At the r²SCAN level, ScGaO3 (C2/m, No. 12) (remark: no self-trapped carrier was found) shows an electron self-trapping energy of 0.00 eV.

At the band alignment (HSE06, as a correction to r2SCAN+rVV10) level, the CdVO3Cl(010) surface (Pnma, No. 62) (against: InP) (remark: about 0.3 eV more on a face of like energy) shows a barrier for holes from InP by HSE06 of 2.94 eV.

At the r²SCAN level, the (151) surface of HfGaGe (Cmcm) shows a work function of 3.92 eV.

At the r²SCAN level, Zn2SiO4 (I-42d, No. 122) shows a shear modulus of 47 GPa and a Young's modulus of 127 GPa.

According to r2SCAN+rVV10, Ba6Hf5S16 (I4/mmm, No. 139) has a volume of 25.3 Å³ per atom.

At the r2SCAN+rVV10 level, the (211) surface of Fe9Co7 (Pm-3m) shows a surface energy of 3.27 J/m².

Experimentally, CaSc2O4 (Pnma) has a volume of 12.20 Å³/atom (diffraction). According to r2SCAN+rVV10, CaSc2O4 (Pnma, No. 62) has a volume of 11.6 Å³ per atom.

At the r²SCAN level, MgPdAu4 (C2/m, No. 12) shows a magnetic moment of 0.00 μB per atom.

At the r²SCAN level, Ga6Ge5 (R-3c, No. 167) shows a density of 5.85 g/cm³, an energy above competing phases of 69 meV/atom and a cohesive energy of 3.24 eV/atom.

At the r²SCAN level, Sc2Rh5P2 (P4/mmm) shows a bulk modulus of 189 GPa.

According to r2SCANh, Bi8Cd16Sb7PO48 (R3, No. 146) has a calculated band gap with spin-orbit coupling of 3.01 eV, a density of 7.88 g/cm³ and an energy above competing phases of 76 meV/atom.

At the r2SCAN+rVV10 level, ScNbNi2Sn2 (R3m, No. 160) shows a magnetic moment of 0.00 μB per atom.